DFT results

α-SnSe | GGA-PBEsol | volume 26 Å³ per atom [experimental value: SnSe (Fm-3m): volume = 27.27 Å³/atom (diffraction)]
body-centered tetragonal In | vdW-DF3-opt2 | lattice constant a 3.194 Å | lattice constant c 5.221 Å [experimental value: a = 4.594 Å (face-centred tetragonal, face-centred tetragonal cell)]
Sc$_{3}$CrO$_{6}$ in #148 | AM05 | volume 11 Å³ per atom
K$_{3}$SbS$_{4}$ in #36 | HSE06+D3 (remark: the highest polar mode's) | TO phonon at Γ 391 cm⁻¹
KSbSe2 in P-1 | optB88-vdW | volume 31 Å³ per atom [experimental value: volume = 30.48 Å³/atom (diffraction)]
MnPd in #221 | GGA-PBE | formation energy -0.3 eV per atom
spinel ZnCo$_{2}$O$_{4}$ | r²SCAN | lattice constant a 8.067 Å [experimental value: a = 8.11 Å (spinel structure)]
Lu$_{5}$In$_{3}$ in #193 | rVV10 | formation energy -0.3 eV per atom
Ti2InC in P63/mmc | MS2 | lattice constant a 3.121 Å | lattice constant c 14.070 Å [experimental value: a = 3.13, c = 14.06 Å (MAX phase)]
tetragonal CsO$_{2}$ in #139 | r2SCANh | theoretical band gap 1.7 eV
Mn$_{2}$ZnAs$_{2}$ in #164 | r2SCAN+D4 (remark: in its own antiferromagnetic order) | net magnetic moment 0.0 μB per atom
B2 TiNi in #221 | HSEsol | volume 13 Å³ per atom [experimental value: TiNi (P21/m): volume = 13.68 Å³/atom (diffraction)]